PBEsol gives Ba$_4$P$_2$FBr (space group P2/m) (remark: doubtful) a m$_e$* of 0.45 m₀.
r²SCAN+D3(BJ)-ATM predicts that Mg$_5$S$_4$Te (space group I$\bar{4}$m2) ((001) in-plane biaxial strain of -1%) has a static dielectric constant κ of 6.5.
r2SCAN predicts that Ta2GaB (space group R3m) has a cell volume per atom of 14.9 Å3/atom.
PET-OMat-S (machine-learned potential) predicts that RuMn$_4$Ta (space group F$\bar{4}$3m) has a formation energy per atom of -0.15 eV per atom.
PBEsol gives Li$_2$O (lithium oxide) (space group P4$_2$/mnm) (+1.5% [100] uniaxial strain, lateral dimensions fixed) an average nearest-neighbor distance of 1.903 Å, a shortest center-to-vertex distance in the O coordination polyhedron of 1.903 Å and a distance from O to its farthest first-shell neighbor of 1.914 Å.
r²SCAN+D3(BJ) gives Zr$_3$SeS (space group Cmcm) a formation energy per atom of -1.36 eV per atom.
PBEsol predicts that ZnAuPd (space group I4mm) ((001) in-plane biaxial strain of +2.25%) has a DOS within ~0.2 eV of E$_F$ of 0.324 states/eV per atom, an average electron speed at the Fermi level of 8.221 10⁵ m/s, an energy difference ΔE with respect to the unstrained lattice of 1.528 meV atom⁻¹ and an average in-plane normal stress (+ tensile, − compressive) of 0.215 GPa.
r²SCAN+SOC predicts that Cs2ZnGeTe4 (space group I-42m) has a reciprocal of the direction-averaged inverse hole effective mass of 0.480 m₀.
r²SCAN+SOC gives Mg<sub>2</sub>AuCu (space group Fm-3m) a cell volume per atom of 16.2 Å3/atom.
Experimentally, PbSnO3 (Fd-3m) has a band gap of 2.8 eV (powder, UV-vis diffuse reflectance). DSH gives PbSnO$_3$ (lead metastannate) (space group R$\bar{3}$c) a calculated minimum vertical band gap of 4.732 eV.
r²SCAN0 gives Cd$_3$S$_2$Se (space group P31m) a calculated VBM–CBM gap of 2.86 eV.
When unstrained Pb3O4 (P42/mbc) is measured, the static permittivity is 17.8 (at 400 MHz). PBEsol predicts that Pb$_3$O$_4$ (red lead) (space group Pbam) (under uniaxial strain of +3% in the [010] direction) has a static dielectric constant κ of 28.4.
r2SCAN predicts that OsTl2 (space group I4/mmm) has a DOS within ~0.2 eV of E$_F$ of 0.939 states/eV per atom and an average electron speed at the Fermi level of 3.056 10⁵ m/s.
MACE-MPA-0 (machine-learned potential) predicts that AgAuCl$_6$ (space group P312) ([0001], [1$\bar{1}$00] shear strain component = +2.25%) (remark: without LO-TO splitting) has a highest Γ-point phonon frequency of 276 1/cm.
PET-OMAD-S (machine-learned potential) predicts that Au$_3$In$_2$Sb$_5$ (space group R3m) has a cell volume per atom of 30.7 Å3/atom.
rVV10 predicts that PtSn$_2$S$_3$Se$_3$ (space group Cm) ((001) in-plane biaxial strain of +1%) has an energy difference ΔE with respect to the unstrained lattice of 1.777 meV atom⁻¹ and an average in-plane normal stress (+ tensile, − compressive) of 1.188 GPa.